DFT results

crystal, symmetry, system, measured, functional, remark, result
NiFe, Pm-3m, -, -, LDA, doubtful: it includes the strain energy of another functional's geometry, energy relative to the P4/mmm structure 181.3 meV/atom
Ta₃VO₁₀, Amm2, [001]–[100] shear strain: +3%, -, PBE, doubtful, mean electron mass 1.84 m_e
TiWPtAl, P4mm, -, -, SevenNet-l3i5 (machine-learned potential), -, elastic constant C44 91.28 GPa; Poisson's ratio (Hill average) 0.359; longitudinal speed of sound in a polycrystal 4.793 km/s; transverse speed of sound in a polycrystal 2.245 km/s; elastic Debye temperature 302.2 K
W3Ta5, P2/m, -, -, PET-MAD-S 1.6 (machine-learned potential), -, shear modulus (Hill average) 55.63 GPa; Young's modulus (Hill average) 150.5 GPa; Poisson's ratio (Hill average) 0.352; longitudinal speed of sound in a polycrystal 3.722 km/s; transverse speed of sound in a polycrystal 1.776 km/s; elastic Debye temperature 230.7 K
In₂Si₃O₉, P6₃/mcm, -, -, MACE-MPA-0 (machine-learned potential), -, volume 12.8 Å³/atom
SiO₂, Ima2, (100)-plane biaxial strain: +1.5%, unstrained SiO2 (P3121): volume = 12.56 Å³/atom (diffraction), r2SCAN, -, volume 18.1 Å³/atom
Pt₂Ni₃Cu₅, C2/m, uniaxially strained by -1.5% along [100], -, PBE, -, volume 12.4 Å³/atom
HfZrSe₄, P2₁/m, -, -, SevenNet-l3i5 (machine-learned potential), -, volume 23.4 Å³/atom
inverse trirutile Cr₂TeO₆, -, (001)-plane biaxial strain: +1.5%, -, PBE, not the ground state; doubtful, energy relative to the unstrained cell 4.689 meV/atom
Cd₃Sn₂MgO₆, P4mm, under an applied pressure of 3 GPa, -, rVV10, -, volume 15.4 Å³/atom
Cu₂ZnSiO₄, P3̄m1, -, -, RPBE, doubtful: it includes the strain energy of another functional's geometry, energy of formation -0.83 eV/atom
GaAlInN₃, P3m1, -, -, PBE+SOC, -, mean electron mass 0.28 m_e
SnGe₃Si₂N₈, Pm, -, -, PBEsol, -, computed band gap 2.14 eV
ZnIn₂Te₄, I4̄, -, smallest direct gap = 1.87 eV (reflectivity), PBEsol, -, computed smallest direct gap 0.870 eV
Y₂Te₂S, -, "sheet, in the unit cell of Bi₂Te₂S", -, PBE+rVV10L, -, computed band gap 0.94 eV
ScGa₂AlO₆, R3, uniaxially strained by -2.4% along [0001], -, PBE, -, computed band gap 4.13 eV
FeCl₂, C2/m, -, FeCl2 (R-3m): volume = 21.91 Å³/atom (diffraction), rev-vdW-DF2, not the ground state, volume 20.6 Å³/atom
Pd₃Co₃Si₂, Pmmm, -, -, BLYP, -, density of states within about 0.2 eV of the Fermi level 0.935 states/eV per atom; spin polarisation near the Fermi level -81.33 %; largest spin moment on one atom 1.621 μB
Sn3Si5, Cmm2, -1% uniaxial strain along [100], -, PBEsol, -, longest distance from Si to its first shell of neighbours 2.584 Å; mean transverse strain 0.239 %
VAl₃O₆, R3, -, -, LDA, -, largest spin moment on one atom 1.766 μB
Hf₂PtS₅Se, -, sheet, -, WC, doubtful, ionization energy 6.00 eV
LiNbO3-type ZnGeO₃, -, (0001)-plane biaxial strain: +2%, -, PBEsol, -, lattice constant a 5.135 Å; lattice constant c 12.90 Å; density 6.291 g/cm³; mean distance to the nearest neighbour 1.920 Å; shortest distance from O to its first shell of neighbours 1.898 Å; longest distance from O to its first shell of neighbours 2.005 Å
CdZnSc₄O₈, F4̄3m, -, -, optB88-vdW, -, volume 12.7 Å³/atom
HfTaO₄, P2₁/c, -, -, MACE-MPA-0 (machine-learned potential), -, bulk modulus 216 GPa